First-principles data

## Mg3HgZn2S6 in P1, #1, P1 order with 50% unlike pairs
hybrid DFT (HSE06) results
remark: doubtful: it includes the strain energy of another functional's geometry
energy relative to the Cm ordering with 33% unlike pairs: -1.191 meV per atom

## Pd4CuAgSn2 in P4/nmm, #129
DFT-PBEsol results
DOS near EF (about ±0.4 eV): 0.399 states/eV per atom

## Y3Co7Ir2 in R-3m, #166
BEEF-vdW results
DOS near EF (about ±0.4 eV): 1.380 states/eV per atom
spin polarisation in the vicinity of the Fermi level: -38.31 %
largest atomic spin magnetic moment: 1.274 μB

## Ge2TeSe6 in C2/m, #12
rev-vdW-DF2 results
DOS near EF (about ±0.2 eV): 0.234 states/eV per atom

## Ti3Nb3CN5 in P3m1, #156
DFT-PBEsol results
formation enthalpy: -1.45 eV/atom

## chalcopyrite AgGaS2 in I-42d
hybrid DFT (HSE06) results
electron effective mass: 0.19 m0

## MgAg2MnO4 in P2/m, -2.25% biaxial strain in the (001) plane
hybrid DFT (HSE06) results
largest atomic spin magnetic moment: 2.765 μB
energy relative to the unstrained structure: 10.56 meV per atom
avg. in-plane stress (+ = tension): -6.651 GPa

## La2FeAlO6 in C2/m, #12, +2% biaxial strain in the (001) plane
DFT-PBEsol results
largest atomic spin magnetic moment: 3.960 μB
energy relative to the unstrained structure: 9.170 meV per atom
avg. in-plane stress (+ = tension): 6.488 GPa

## SrTaO2 in C2/m, on the lattice of CaTaO2
DFT (r2SCAN) results
calculated band gap Eg: 0.00 eV

## ReSeTe in P6_3mc, #186
DFT (r2SCAN) results
DOS near EF (about ±0.2 eV): 0.856 states/eV per atom

## CuPb4S2Te3 in I4mm, #107
PET-OMat-S (machine-learned potential) results
remark: without LO-TO splitting
ω_max(Γ): 207 cm-1

## BC8 Si, +3.6% uniaxial strain along [001], other dimensions held
WC results
energy relative to the unstrained structure: 12.71 meV per atom
uniaxial stress (+ tensile, − compressive): 6.143 GPa

## hexagonal CdS
DFT-PBEsol results
volume: 24.6 Å³/atom
expt.: volume 25.12 Å³/atom (diffraction)

## AgGaSe2 in P-4m2
optB86b-vdW results
second-order elastic constant C44: 18.84 GPa
Poisson's ratio from the Hill-averaged bulk and shear moduli: 0.372
vL (polycrystal): 3.704 km/s
polycrystalline shear wave velocity: 1.674 km/s
Debye temperature from elastic wave velocities: 192.2 K
expt.: AgGaSe2 (chalcopyrite, I-42d): Debye temperature 156 K

## Pd2Au5AgHg in P-1, #2, P-1 order with 100% unlike pairs
r²SCAN-L results
remark: doubtful: it includes the strain energy of another functional's geometry
total-energy difference E − E(ordered Cm): -0.004 meV per atom

## HfTi2PdNi3Sb4 in Pm, #6
DFT-PBEsol results
DOS near EF (about ±0.4 eV): 0.476 states/eV per atom
GH: 45.05 GPa
Hill Young's modulus EH: 119.1 GPa
Poisson's ratio from the Hill-averaged bulk and shear moduli: 0.322
vL (polycrystal): 4.438 km/s
polycrystalline shear wave velocity: 2.272 km/s

## Mg3P2 in C2/m, #12, -2.4% biaxial strain in the (001) plane
SevenNet-0 (machine-learned potential) results
energy relative to the unstrained structure: 8.600 meV per atom
avg. in-plane stress (+ = tension): -2.913 GPa

## K5CuAs2 in R-3m, #166
hybrid DFT (HSE06) results
formation enthalpy: -0.40 eV/atom

## Sc3RuGa3Ge2 in P-62m, #189
MACE-MPA-0 (machine-learned potential) results
B0: 97 GPa

## Pb3Mg2Se2Te3 in R3m, #160
PET-OMat-S (machine-learned potential) results
second-order elastic constant C44: 28.58 GPa
Poisson's ratio from the Hill-averaged bulk and shear moduli: 0.283
vL (polycrystal): 3.291 km/s
polycrystalline shear wave velocity: 1.812 km/s
Debye temperature from elastic wave velocities: 194.3 K

## RbVCl6 in C2/m, #12
BLYP+U results
remark: doubtful
electron effective mass: 2.34 m0

## ZrNbVN3 in Imm2, -2.4% biaxial strain in the (001) plane, other dimensions held
DFT-PBEsol results
net spin moment: 0.00 μB/atom

## VW3O8 in Imm2
DFT (r2SCAN) results
volume: 10.9 Å³/atom

## Hf3ZrFe4 in P4/mmm, #123
DFT (r2SCAN) results
volume: 15.3 Å³/atom